Calculated properties

- ordered Ga₀.₅Al₀.₅Sb (P3m1): PBEsol VRH shear modulus G 29.03 GPa, polycrystalline Young's modulus (Hill) 73.57 GPa, single-crystal elastic constant C11 95.89 GPa, single-crystal elastic constant C12 35.02 GPa, single-crystal elastic constant C13 25.05 GPa, single-crystal elastic constant C33 111.9 GPa
- Cs2AgScF6 (Fm-3m), on the lattice of Cs2AgGaF6: PBE VRH shear modulus G 17.58 GPa, polycrystalline Young's modulus (Hill) 47.74 GPa, single-crystal elastic constant C11 84.38 GPa, single-crystal elastic constant C12 41.70 GPa, single-crystal elastic constant C44 15.44 GPa
- ordered Hf₀.₂Zr₀.₈O₂ (I4/m): PBE VRH shear modulus G 105.2 GPa, polycrystalline Young's modulus (Hill) 275.0 GPa, single-crystal elastic constant C11 470.6 GPa, single-crystal elastic constant C12 149.8 GPa, single-crystal elastic constant C13 94.54 GPa
- LiNbO3-type magnesium metasilicate: rigid-ion Morse (force field) VRH shear modulus G 93.34 GPa, polycrystalline Young's modulus (Hill) 243.6 GPa, single-crystal elastic constant C11 423.3 GPa, single-crystal elastic constant C12 174.7 GPa, single-crystal elastic constant C13 97.70 GPa, single-crystal elastic constant C33 324.2 GPa; vs expt.: MgSiO3 (perovskite, Pnma): shear modulus 184 GPa (isotropic aggregate value); MgSiO3 (phase not stated): Young's modulus 90 GPa (ceramic)
- Zn2Pb2As3P (R3m): PET-MAD-S 1.6 (machine-learned potential) VRH shear modulus G 29.09 GPa, polycrystalline Young's modulus (Hill) 73.99 GPa, single-crystal elastic constant C11 101.0 GPa, single-crystal elastic constant C12 35.76 GPa, single-crystal elastic constant C13 26.76 GPa, single-crystal elastic constant C33 105.5 GPa
- Sc₂YN₃ (P-3m1): PET-OMat-S (machine-learned potential) VRH shear modulus G 134.0 GPa, polycrystalline Young's modulus (Hill) 321.0 GPa, single-crystal elastic constant C11 355.9 GPa, single-crystal elastic constant C12 92.86 GPa, single-crystal elastic constant C13 80.66 GPa, single-crystal elastic constant C33 373.5 GPa
- YSc₄In₂N₇ (R3m): PET-OMAD-S (machine-learned potential) VRH shear modulus G 114.1 GPa, polycrystalline Young's modulus (Hill) 284.3 GPa, single-crystal elastic constant C11 363.2 GPa, single-crystal elastic constant C12 107.6 GPa, single-crystal elastic constant C13 95.19 GPa, single-crystal elastic constant C33 353.8 GPa
- CaBe2As2 (P-3m1): LDA VRH shear modulus G 51.65 GPa, polycrystalline Young's modulus (Hill) 127.5 GPa, single-crystal elastic constant C11 172.8 GPa, single-crystal elastic constant C12 34.66 GPa, single-crystal elastic constant C13 37.73 GPa
- molybdenum monoarsenide (I4₁md): PET-OMAD-S (machine-learned potential) VRH shear modulus G 68.77 GPa, polycrystalline Young's modulus (Hill) 184.0 GPa, single-crystal elastic constant C11 270.8 GPa, single-crystal elastic constant C12 178.4 GPa, single-crystal elastic constant C13 144.9 GPa, single-crystal elastic constant C33 236.5 GPa
- In₃PAs₂ (Imm2): PBE (remark: doubtful) VRH shear modulus G 26.17 GPa, polycrystalline Young's modulus (Hill) 67.16 GPa, Voigt-Reuss-Hill Poisson ratio ν_VRH 0.283, empirical-model Hv 3.952 GPa, aggregate compressional wave velocity VP 4.139 km s⁻¹, S-wave velocity of the polycrystalline material 2.277 km s⁻¹
- Mg₂Cu₄S₃Se₃ (P3m1): PET-MAD-S 1.6 (machine-learned potential) VRH shear modulus G 17.73 GPa, polycrystalline Young's modulus (Hill) 48.87 GPa, single-crystal elastic constant C11 95.40 GPa, single-crystal elastic constant C12 53.79 GPa, single-crystal elastic constant C13 47.60 GPa, single-crystal elastic constant C33 111.9 GPa
- antifluorite dimagnesium stannide (Fm-3m): AM05 VRH shear modulus G 29.64 GPa, polycrystalline Young's modulus (Hill) 72.69 GPa, single-crystal elastic constant C11 78.73 GPa, single-crystal elastic constant C12 27.02 GPa, single-crystal elastic constant C44 32.46 GPa, Voigt-Reuss-Hill Poisson ratio ν_VRH 0.226; vs expt.: shear modulus 34.2 GPa (single crystal, isotropic average of measured single-crystal elastic constants), C11 82.4 GPa (sound velocities), C12 20.8 GPa (300 K), C44 36.6 GPa
- CuAu-ordered In₀.₅Ga₀.₅P (P-4m2): PET-MAD-S 1.6 (machine-learned potential) VRH shear modulus G 39.42 GPa, polycrystalline Young's modulus (Hill) 99.90 GPa, single-crystal elastic constant C11 131.3 GPa, single-crystal elastic constant C12 27.09 GPa, single-crystal elastic constant C13 54.57 GPa, single-crystal elastic constant C33 108.4 GPa
- antiperovskite Ca₃PbO (Pm-3m): PBEsol VRH shear modulus G 47.85 GPa, polycrystalline Young's modulus (Hill) 112.2 GPa, single-crystal elastic constant C11 112.4 GPa, single-crystal elastic constant C12 29.52 GPa, single-crystal elastic constant C44 52.69 GPa, Voigt-Reuss-Hill Poisson ratio ν_VRH 0.173
- CdMnTe2 (I-42d): PBE (remark: not the ground state) VRH shear modulus G 12.42 GPa, polycrystalline Young's modulus (Hill) 33.54 GPa, largest on-site spin moment 4.295 Bohr magnetons, relative energy vs. the R3m polymorph -8.51 meV atom⁻¹, Voigt-Reuss-Hill Poisson ratio ν_VRH 0.350, aggregate compressional wave velocity VP 3.228 km s⁻¹
- ordered Sn₀.₂Si₀.₈C (R3m): PET-OMAD-S+D3(BJ) (machine-learned potential) VRH shear modulus G 145.0 GPa, polycrystalline Young's modulus (Hill) 350.0 GPa, single-crystal elastic constant C11 409.9 GPa, single-crystal elastic constant C12 108.3 GPa, single-crystal elastic constant C13 66.61 GPa, single-crystal elastic constant C33 490.6 GPa
- Sr₂HfTiO₆ (Amm2): SevenNet-l3i5 (machine-learned potential) VRH shear modulus G 74.80 GPa, polycrystalline Young's modulus (Hill) 189.5 GPa, Voigt-Reuss-Hill Poisson ratio ν_VRH 0.267, aggregate compressional wave velocity VP 6.188 km s⁻¹, S-wave velocity of the polycrystalline material 3.489 km s⁻¹, elastic Debye temperature θD 485.9 K
- fluorite-type PtGa₂ (Fm-3m): PET-MAD-S 1.6 (machine-learned potential) VRH shear modulus G 9.18 GPa, polycrystalline Young's modulus (Hill) 26.80 GPa, single-crystal elastic constant C11 123.7 GPa, single-crystal elastic constant C12 101.6 GPa, single-crystal elastic constant C44 8.11 GPa, Voigt-Reuss-Hill Poisson ratio ν_VRH 0.459
- magnesium monoxide (F-43m): PET-OMat-S (machine-learned potential) VRH shear modulus G 52.73 GPa, polycrystalline Young's modulus (Hill) 137.0 GPa, single-crystal elastic constant C11 150.5 GPa, single-crystal elastic constant C12 94.89 GPa, single-crystal elastic constant C44 80.77 GPa, Voigt-Reuss-Hill Poisson ratio ν_VRH 0.299; vs expt.: MgO (Fm-3m): shear modulus 129 GPa (isotropic-solid value), Young's modulus 310 GPa (ceramic, typical value); MgO (rock salt, Fm-3m): Poisson's ratio 0.185 (300 K, Hill average of single-crystal constants, ultrasonic pulse)
- cubic perovskite lead(II) titanate, started as Pmmm: MACE-MPA-0 (machine-learned potential) VRH shear modulus G 89.15 GPa, polycrystalline Young's modulus (Hill) 228.8 GPa, relative energy vs. the P4mm polymorph 47.40 meV atom⁻¹, Voigt-Reuss-Hill Poisson ratio ν_VRH 0.283, aggregate compressional wave velocity VP 6.067 km s⁻¹, S-wave velocity of the polycrystalline material 3.336 km s⁻¹; vs expt.: PbTiO3 (P4mm): Young's modulus 81 GPa (298 K); PbTiO3 (tetragonal perovskite, P4mm): Poisson's ratio 0.2
- cubic perovskite barium metatitanate: PBEsol VRH shear modulus G 116.4 GPa, polycrystalline Young's modulus (Hill) 287.2 GPa, single-crystal elastic constant C11 319.0 GPa, single-crystal elastic constant C12 109.9 GPa, single-crystal elastic constant C44 125.1 GPa; vs expt.: Young's modulus 120 GPa (cubic, ceramic, above Tc), C11 214 GPa (cubic), C12 140 GPa (cubic), C44 108 GPa (cubic, single crystal, paraelectric phase); BaTiO3 (tetragonal, P4mm): shear modulus 67 GPa (polycrystal, 293 K)
- Hf₃Zr₃Al₆C₁₀ (P-3m1): PET-OMAD-S (machine-learned potential) VRH shear modulus G 147.6 GPa, polycrystalline Young's modulus (Hill) 353.7 GPa, single-crystal elastic constant C11 390.6 GPa, single-crystal elastic constant C12 121.8 GPa, single-crystal elastic constant C13 96.82 GPa, single-crystal elastic constant C33 351.7 GPa
- ordered CdSe₀.₇₅Te₀.₂₅ (Pmm2): PBEsol VRH shear modulus G 14.74 GPa, polycrystalline Young's modulus (Hill) 40.19 GPa, Voigt-Reuss-Hill Poisson ratio ν_VRH 0.363, aggregate compressional wave velocity VP 3.470 km s⁻¹, S-wave velocity of the polycrystalline material 1.608 km s⁻¹
- HfNb₃C₂N₂ (P-6m2): MACE-MPA-0 (machine-learned potential) VRH shear modulus G 137.0 GPa, polycrystalline Young's modulus (Hill) 356.7 GPa, single-crystal elastic constant C11 510.8 GPa, single-crystal elastic constant C12 211.9 GPa, single-crystal elastic constant C13 205.5 GPa, single-crystal elastic constant C33 438.1 GPa
- AlIn3PSb3 (R3m), on the lattice of AlIn3AsSb3: PBEsol VRH shear modulus G 23.30 GPa, polycrystalline Young's modulus (Hill) 59.20 GPa, single-crystal elastic constant C11 78.42 GPa, single-crystal elastic constant C12 26.42 GPa, single-crystal elastic constant C13 22.79 GPa, single-crystal elastic constant C33 86.19 GPa
- K₂PdC₂ (P-3m1): LDA VRH shear modulus G 18.24 GPa, polycrystalline Young's modulus (Hill) 48.04 GPa, single-crystal elastic constant C11 44.07 GPa, single-crystal elastic constant C12 22.05 GPa, single-crystal elastic constant C13 13.33 GPa
- Al2PAs (P3m1): PBEsol VRH shear modulus G 40.91 GPa, polycrystalline Young's modulus (Hill) 104.7 GPa, single-crystal elastic constant C11 139.7 GPa, single-crystal elastic constant C12 55.54 GPa, single-crystal elastic constant C13 40.75 GPa
- La₂Sn (P6₃/mmc): PET-OMat-S (machine-learned potential) VRH shear modulus G 20.33 GPa, polycrystalline Young's modulus (Hill) 53.17 GPa, single-crystal elastic constant C11 71.94 GPa, single-crystal elastic constant C12 45.54 GPa, single-crystal elastic constant C13 22.85 GPa, single-crystal elastic constant C33 88.24 GPa
- Sn₂C₃Si₃ (P3m1): MACE-MPA-0 (machine-learned potential) VRH shear modulus G 25.37 GPa, polycrystalline Young's modulus (Hill) 66.89 GPa, single-crystal elastic constant C11 207.6 GPa, single-crystal elastic constant C12 80.87 GPa, single-crystal elastic constant C13 3.60 GPa, single-crystal elastic constant C33 70.86 GPa
- In₂Ga₃AlN₆ (Pm): GFN1-xTB (tight binding) VRH shear modulus G 41.98 GPa, polycrystalline Young's modulus (Hill) 108.9 GPa, Voigt-Reuss-Hill Poisson ratio ν_VRH 0.297, empirical-model Hv 6.338 GPa, aggregate compressional wave velocity VP 5.214 km s⁻¹, S-wave velocity of the polycrystalline material 2.800 km s⁻¹
- barium ferroniobate (P4/mmm): MACE-MPA-0 (machine-learned potential) (remark: not the ground state) VRH shear modulus G 77.55 GPa, polycrystalline Young's modulus (Hill) 196.0 GPa, single-crystal elastic constant C11 257.2 GPa, single-crystal elastic constant C12 92.03 GPa, single-crystal elastic constant C13 92.91 GPa, single-crystal elastic constant C33 186.9 GPa
- HgCd3S3Se (P3m1): SevenNet-0 (machine-learned potential) VRH shear modulus G 13.24 GPa, polycrystalline Young's modulus (Hill) 36.39 GPa, single-crystal elastic constant C11 66.21 GPa, single-crystal elastic constant C12 41.55 GPa, single-crystal elastic constant C13 34.88 GPa, single-crystal elastic constant C33 79.35 GPa